First-principles data

B2Ir (11-1) surface (space group C2/m)
functional: r²SCAN+rVV10
electron work function: 5.11 eV

BaCu (space group P63/mmc), (0001) surface
functional: PBE
electron work function: 2.42 eV
experimental value: BaCu (P63/mmc): work function = 2.5 eV

AuCsPt2 (0001) surface (space group P63/mmc)
functional: r²SCAN
electron work function: 1.28 eV

AcPt (space group Pm-3m), (211) surface
functional: PBE
electron work function: 2.72 eV

Ir2Lu5 (111) surface (space group C2/c)
functional: r²SCAN
electron work function: 2.85 eV

full-Heusler Co2SnZr (110) surface
functional: PBE
electron work function: 3.99 eV

AcPb2Pt2 (110) surface (space group P21/m)
functional: r²SCAN
electron work function: 3.47 eV

Ba3GaIr2 (10-10) surface (space group P63/mmc)
functional: r²SCAN
electron work function: 1.90 eV